Cu3Ni2 (C2/m), on the lattice of Mo3Ni2 by DFT (PBEsol) -> mean distance to the nearest neighbour 2.534 Å, mean distance from the Cu site to its first shell of neighbours 2.738 Å
orthorhombic Zr₃HfTi₂Ge₂Si (Amm2, no. 38) by DFT (PBEsol) -> volume 18 Å³/atom
TaRhCo (P63/mmc), +3% biaxial strain in the (0001) plane by r2SCAN meta-GGA (remark: without LO-TO splitting) -> highest zone-center phonon frequency 280 cm-1
rhombohedral Ca₂Cu₃Si (calcium copper silicide) (R3̄m, no. 166) by DFT (PBEsol) (remark: without LO-TO splitting) -> highest zone-center phonon frequency 263 cm-1
trigonal HfZrSnSe₆ (hafnium zirconium tin selenide) (P312, no. 149) by PET-OMat-S+D3(BJ) (machine-learned potential) -> volume 25 Å³/atom
tetragonal intermetallic Zr₄AuAg (P4/mmm, no. 123) by MACE-MPA-0 (machine-learned potential) -> volume 21 Å³/atom
beta-MoB, (010) biaxial strain, ε = +0.5% by PET-OMat-S (machine-learned potential) -> energy relative to the unstrained cell 0.777 meV/atom, mean in-plane stress, positive in tension 2.465 GPa
Ta2WMo3 (P4/mmm) by LAK -> density of states within about 0.2 eV of the Fermi level 0.462 states/eV per atom
tetragonal La₂Fe₂O₃S₂ (I4/mmm, no. 139) by mBEEF -> density of states within about 0.2 eV of the Fermi level 0.239 states/eV per atom, spin polarisation near the Fermi level -99.89 %, largest spin moment on one atom 3.564 μB; vs experiment: ordered moment 3.3 μB (anti-Sr2MnO2Mn2Sb2 type, tetragonal, for Fe, 1.8 K, neutron powder diffraction)
Zn6HgSe3Te4 (R3m), on the lattice of Cd6HgSe3Te4 by DFT (PBEsol) (remark: without LO-TO splitting) -> highest zone-center phonon frequency 185 cm-1
CdMg3S3Se (R3m) by DFT (PBEsol) -> elastic Debye temperature 271.8 K
trigonal BiSI (P3m1, no. 156) by r2SCAN0 -> computed smallest direct gap 3.526 eV; vs experiment: BiSI (Pnma): smallest direct gap 1.63 eV (room-temperature photoluminescence peak)
rhombohedral Cs₃SbTe₃ (R3m, no. 160) by MGGAC -> mean electron effective mass 0.48 m_e
TiTa2Ru (Immm) by HSE06 hybrid DFT -> computed band gap 0.0 eV
NiAs-type ScTe, [11̄00] axis strained uniaxially by +1% by DFT (PBEsol) -> density of states within about 0.2 eV of the Fermi level 0.798 states/eV per atom
monoclinic intermetallic CrW₂ (C2/m, no. 12) by r2SCAN meta-GGA -> volume 15 Å³/atom